First-principles data

According to GGA-PBE, AuIn [Fm-3m] has an average volume per atom of 24 Å3/atom.
At the PET-OMat-S (machine-learned potential) level, Fe3CoB4 [Pm] (-1% uniaxial deformation along [001]) shows an average volume per atom of 8 Å3/atom.
According to GGA-PBE, Al3BN4 [Pm] (pressurized to 6 GPa) has an average volume per atom of 9 Å3/atom.
At the rigid-ion Morse (force field) level, GeTiO4 [P-421m] shows an average volume per atom of 10 Å3/atom.
According to SevenNet-0 (machine-learned potential), CoFeGa4O8 [F-43m] (pressurized to 9 GPa) has an average volume per atom of 10 Å3/atom.
At the AM05 level, α′-CoFe shows an average volume per atom of 11 Å3/atom. Measurements on it find a volume of 11.66 Å³/atom (diffraction).
At the DFT-LDA level, SnGe [F-43m] shows an average volume per atom of 28 Å3/atom.
At the DFT-LDA level, ScGeSbTe4 [Cmme] (+0.8% biaxial strain in the (001) plane) shows an average volume per atom of 29 Å3/atom.
At the GGA-PBE level, LiTaF3 [P63/mmc] (-0.8% uniaxial deformation along [1-100]) shows an average volume per atom of 18 Å3/atom.
At the DFT-LDA level, CuAu-ordered Ga0.5Al0.5N shows an average volume per atom of 11 Å3/atom.
At the SCAN level, BaTiS3 [Amm2] shows an average volume per atom of 23 Å3/atom. Measurements on BaTiS3 (P63/mmc) find a volume of 22.92 Å³/atom (diffraction).
According to AM05, Sc2InGaS6 [P-3m1] has an average volume per atom of 22 Å3/atom.
At the GGA-PBE level, GaAlS3 [Cm] shows an average volume per atom of 20 Å3/atom.
At the PET-OMat-S (machine-learned potential) level, LaNiGa2 [Cmmm] shows an average volume per atom of 20 Å3/atom.
At the r2SCAN meta-GGA level, HfZrWC [P-6m2] (-3% uniaxial deformation along [0001]) shows an average volume per atom of 16 Å3/atom.
At the SevenNet-l3i5 (machine-learned potential) level, PbZrO3 [Pnma] shows an average volume per atom of 15 Å3/atom. In experiments on PbZrO3 (Pbam), the volume is 14.27 Å³/atom (100 K, diffraction).
At the GGA-PBEsol level, AlBN2 [Pmc21] (+2% uniaxial deformation along [100]) shows an average volume per atom of 8 Å3/atom.
According to GGA-PBE, TaVSe5 [Pmm2] has an average volume per atom of 35 Å3/atom.
At the vdW-DF-cx level, Ta4CBr [P4mm] shows an average volume per atom of 17 Å3/atom.
According to GGA-PBE, NaCl-type BaSe has an average volume per atom of 37 Å3/atom. When it is measured, the volume is 35.94 Å³/atom (diffraction).
According to SevenNet-0 (machine-learned potential), Sn3Bi2 [Pn-3m] has an average volume per atom of 40 Å3/atom.
At the GGA-PBEsol level, Rb2KInF6 [Fm-3m] shows an average volume per atom of 19 Å3/atom. In the lab, it shows a volume of 18.78 Å³/atom (298 K, diffraction).
According to GGA-PBE, ZnSnSeTe [R3m] (remark: doubtful) has an average volume per atom of 33 Å3/atom.
According to GGA-PBEsol, LaCrTeO6 [P-31c] (+2.25% uniaxial deformation along [11-20]) has an average volume per atom of 13 Å3/atom.